{"formula": "griceite (lithium fluoride)", "xc": "r2SCAN+rVV10", "calculated density [g cm⁻³]": 2.75, "energy above the convex hull of competing phases [meV/atom]": -767, "cohesive energy of the solid [eV atom⁻¹]": 4.46, "lab value": "density = 2.639 g/cm³ (rock salt, X-ray), cohesive energy = 203.8 kcal/mol"}
{"formula": "monoclinic HfSn3", "sg": "P2/m, no. 10", "xc": "DFT-r2SCAN", "magnetization M [μB per atom]": 0.00}
{"formula": "rhombohedral Cd2Cu3Zn", "sg": "R-3m, no. 166", "xc": "r2SCAN+rVV10", "volume [A^3/atom]": 14.4}
{"formula": "cubic BeCu2O4", "sg": "Fd-3m, no. 227", "xc": "the RPA on the rivals' mixture (on r2SCAN's orbitals)", "RPA energy with respect to decomposition products [meV/atom]": 134}
{"formula": "orthorhombic NiO5SrY2", "sg": "Pna2_1, no. 33", "xc": "r2SCAN+U", "computed minimum direct band gap [eV]": 2.49}
{"formula": "LaCu2InO5", "sg": "Pc", "xc": "DFT-r2SCAN", "formation energy per atom [eV atom⁻¹]": -1.83}
{"formula": "orthorhombic IrO3Sr2", "sg": "Immm, no. 71", "xc": "DFT-r2SCAN", "formation energy per atom [eV atom⁻¹]": -2.20}
{"formula": "rhombohedral MgN6W3", "sg": "R3m, no. 160", "xc": "DFT-r2SCAN", "volume [A^3/atom]": 9.6}
{"formula": "monoclinic CrLi3N8Ti4", "sg": "C2/m, no. 12", "xc": "DFT-PBEsol", "calculated density [g cm⁻³]": 4.41, "energy above the convex hull of competing phases [meV/atom]": 143, "DOS(EF) [per eV per atom]": 0.23}
{"formula": "Zn2SeS", "sg": "Pca21", "xc": "r2SCAN+rVV10", "magnetization M [μB per atom]": 0.00}
{"formula": "cubic Al3Fe4Ru4SnTa4", "sg": "P-43m, no. 215", "case": "double counting: fixed, bands: pbesol, kelvin: 600", "xc": "PBEsol+DMFT at 600 K with a fixed double counting", "share of the density of states projected onto magnetic ions at the poorer gap edge in dynamical mean-field theory (0 if there is no gap or a wide band sets it) [%]": 0.00}
{"formula": "cubic Ir7Ni", "sg": "Fm-3m, no. 225", "xc": "DFT-r2SCAN", "remark": "not an altermagnet", "degree of spin polarisation of a current flowing in the best direction [%]": 0.00, "maximal altermagnetic spin-splitting energy [eV]": 0.00, "average AM spin splitting [eV]": 0.000}
{"formula": "ZrRuF8", "sg": "C2/c", "xc": "r2SCAN+rVV10", "magnetization M [μB per atom]": 0.00}
{"formula": "tetragonal FeGeNb", "sg": "P4/nmm, no. 129", "xc": "DFT-r2SCAN", "maximum magnetic moment on an individual atom [μ_B]": 2.78, "saturation magnetization [T]": 0.00, "spin polarization ratio at the Fermi energy (absolute value) [%]": 0.00, "min(E_non-FM) − EFM [meV per magnetic atom]": -16}
{"formula": "CrRuSbO7", "sg": "P21", "xc": "r2SCAN+U+rVV10", "magnetization M [μB per atom]": 0.00}
{"formula": "rhombohedral As3AuTh4", "sg": "R-3m, no. 166", "case": "(01-15) facet", "xc": "r2SCAN+rVV10", "surface energy σ [J/m2]": 1.27}
{"formula": "orthorhombic AlMnSi2", "sg": "Cmmm, no. 65", "xc": "DFT-r2SCAN", "magnetization M [μB per atom]": 0.34}
{"formula": "SrTi3O4", "sg": "Cmcm", "xc": "r2SCAN+U", "formation energy per atom [eV atom⁻¹]": -2.71}
{"formula": "ScIn5O4", "sg": "P-3m1", "xc": "DFT-r2SCAN", "formation energy per atom [eV atom⁻¹]": -1.69}
{"formula": "Nb2VO7", "sg": "P1", "xc": "r2SCAN+U+rVV10", "volume [A^3/atom]": 13.2}
{"formula": "Ba2Sr3O5", "sg": "C2/m", "xc": "DFT-r2SCAN", "magnetization M [μB per atom]": 0.00}
{"formula": "hexagonal B2IrOs", "sg": "P-6m2, no. 187", "xc": "DFT-r2SCAN", "volume [A^3/atom]": 10.5}
{"formula": "monoclinic Cu2HfMnS4", "sg": "P2_1/m, no. 11", "xc": "r2SCAN+rVV10", "computed VBM–CBM gap [eV]": 0.67}
{"formula": "rhombohedral silicon disulfide (SiS2)", "sg": "R-3m, no. 166", "xc": "vdW-DF-cx", "volume [A^3/atom]": 18.3, "lab value": "SiS2 (I-42d): volume = 21.34 Å³/atom (diffraction)"}